First-principles data

Formula	Space group	Case	Theory	Average volume per atom [Å³ per atom]	measured
Zr₇HfN₈O₄	No. 44	-	r2SCAN	17.7	-
C₆H₃F₅O₃Se	No. 2	-	rVV10	11.3	-
Mg₄RbSb₃	No. 123	-	r²SCAN+D4	30.9	-
thortveitite-type magnesium diarsenate	-	-	r2SCAN	11.8	volume 11.77 Å³/atom (diffraction)
LiH₄PCO₃	No. 14	uniaxially strained by +2.4% along [010]	SevenNet-0+D3(BJ) (machine-learned potential)	9.7	unstrained LiH4PCO3 (P21/c): volume 9.95 Å³/atom (85 K, diffraction)
NiTa₃	No. 223	-	OFR2	16.1	-
Sc₂Ca₃O₆	No. 139	-	WC	13.6	-
Y₄Si₃	No. 220	P = 1.5 GPa	r2SCAN	23.8	-
RaSiCl₆	No. 148	-	PBEsol	24.0	-
In₃Rh₄Sc	No. 47	uniaxially strained by -3% along [010]	CHGNet 0.3.0 (machine-learned potential)	17.0	-
Al₃Rh₃PtCo	No. 99	-	PBEsol	13.0	-
Sr4AuZn3	Pmm2	-2% biaxial strain in the (001) plane	HSE06	31.5	-
C2CuN2Se2	C2/m	at 2 GPa	r²SCAN+D3(BJ)	16.3	-
SrCa2In4O9	R32	-	MACE-MPA-0+D3(BJ) (machine-learned potential)	14.3	-
ScYLi₂Te₄	No. 65	-	SevenNet-l3i5 (machine-learned potential)	27.1	-
C₆H₁₄S₅	No. 5	P = 3 GPa	rVV10	9.8	-